Simulation summary

Compound & Symmetry & System & lab value & Method & Remark & Result \\
\hline
Hf8Al3Ge & P422 & In substituting for Al (site 2 of 3), 1 in 6 & - & revPBE & - & density of states within about 0.4 eV of the Fermi energy 0.799 states/eV per atom \\
Ni3Al5 & C2/m & - & - & MACE-MPA-0 (machine-learned potential) & - & ΔE$_{f}$ -0.34 eV/atom \\
IrO2 & P42/mnm & Sb substituting for Ir, 25% Sb & - & MS2 & doubtful: the average over energy may be far from the value at the Fermi level itself, and can even change the other way & density of states within about 0.4 eV of the Fermi energy 0.352 states/eV per atom \\
1T-HfTe2 & P-3m1 & - & - & r2SCAN+D3(BJ) & - & density of states within about 0.4 eV of the Fermi energy 0.181 states/eV per atom \\
CdI2-type TiTe$_{2}$ & - & 2D form, 3 layers thick & - & r2SCAN+D3(BJ) & - & density of states within about 0.2 eV of the Fermi energy 0.396 states/eV per atom \\
Li-Ga compound Li$_{3}$Ga$_{2}$ & R$\bar{3}$m, no. 166 & (0001) face, slab thickness = 18.4 Å & - & LDA & - & density of states within about 0.2 eV of the Fermi energy 0.346 states/eV per atom \\
Mg$_{3}$ZnO$_{4}$ (magnesium zinc oxide) & R$\bar{3}$m, no. 166 & nitrogen dopant on an oxygen site (next to 6 Mg), substituted fraction x = 1/36 & - & GGA-PBE & - & total magnetization of the cell 1 μ_B; largest atomic spin magnetic moment 0.559 μ_B \\
Ru-Ni compound Ru$_{3}$Ni & Cmc2$_{1}$, no. 36 & (110) face, slab thickness = 9.0 Å & - & GGA-PBE & - & density of states within about 0.2 eV of the Fermi energy 1.480 states/eV per atom \\
Ti-Cu compound TiCu & P$\bar{6}$m2, no. 187 & - & TiCu (P4/mmm): volume = 14.08 Å³/atom (diffraction) & EAM (force field) & doubtful: it relaxed to a cell whose proportions differ from the given one's by over 8% & cell volume per atom 15.1 Å³/atom \\
In$_{2}$GaAs$_{2}$Sb & Imm2, no. 44 & (100) face, slab thickness = 6.5 Å & - & MACE-MPA-0 (machine-learned potential) & - & γ$_{surf}$ 0.45 J/m2 \\
Pt2GeSi & Pm & - & - & r²SCAN & - & density of states within about 0.4 eV of the Fermi energy 0.251 states/eV per atom \\
Cs2KGaCl6 & F-43m & - & - & GGA-PBEsol & doubtful: the cell and its end members may not have kept one structure & ΔE$_{mix}$ vs. Fm$\bar{3}$m Cs$_{3}$GaCl$_{6}$ and Fm$\bar{3}$m K$_{3}$GaCl$_{6}$ 33.10 meV atom⁻¹ \\
Mg$_{3}$Cd$_{3}$S$_{3}$Te$_{2}$Se & P31m, no. 157 & - & - & PET-MAD-S 1.6 (machine-learned potential) & - & cell volume per atom 27.9 Å³/atom \\
Ca$_{3}$S$_{2}$Se & P$\bar{6}$m2, no. 187 & (11$\bar{2}$0) face, slab thickness = 8.0 Å & - & r2SCAN+rVV10 & doubtful: it includes the strain energy of another functional's geometry & γ$_{surf}$ 0.96 J/m2 \\
Bi$_{3}$SbSe$_{3}$Te$_{3}$ & Cm, no. 8 & - & - & r2SCAN+D3(BJ) & - & cell volume per atom 31.5 Å³/atom \\
GaBAl$_{6}$N$_{8}$ & Cm, no. 8 & - & - & RPBE+D3 & doubtful: it includes the strain energy of another functional's geometry & ΔE$_{mix}$ vs. Cm GaAl$_{3}$N$_{4}$ and Cm BAl$_{3}$N$_{4}$ 11.95 meV atom⁻¹ \\
Rb$_{3}$As (rubidium arsenide) & P6$_{3}$/mmc, no. 194 & germanium dopant on an arsenic site, substituted fraction x = 1/6 & - & GGA-PBE & - & substitution energy E$_{sub}$ 1.81 eV \\
Ni-Fe compound NiFe & R$\bar{3}$m, no. 166 & (10$\bar{1}$1) face, slab thickness = 8.5 Å & - & SevenNet-l3i5 (machine-learned potential) & - & γ$_{surf}$ 1.82 J/m2 \\
K$_{2}$AgTaS$_{4}$ (potassium silver tantalum sulfide) & Fddd, no. 70 & (010) face, slab thickness = 10.1 Å & - & LDA & - & ionization potential 5.15 eV \\
chalcopyrite CdSnAs$_{2}$ & - & neutral cadmium monovacancy, 32-atom host supercell & - & LDA & - & calculated HOMO-LUMO energy gap ΔE$_{HL}$ 0.000 eV \\
Mn2CoO3 & Immm & (001) surface, 17.8 Å film & - & GGA-PBE & - & work function Φ 3.38 eV \\
CdZnGe$_{2}$O$_{6}$ & R3, no. 146 & - & - & GGA-PBE & - & bulk modulus B$_{0}$ 90 GPa \\
NaAlSi (sodium aluminum silicide) & P4/nmm, no. 129 & neutral oxygen in an interstitial position, 24-atom supercell, elemental reference states & - & LDA & doubtful: it includes the strain energy of another functional's geometry & E$_{f}$ -3.87 eV \\
PdPtSTe & R3m & sheet, 1 layer & - & LDA & doubtful & work function Φ 5.82 eV \\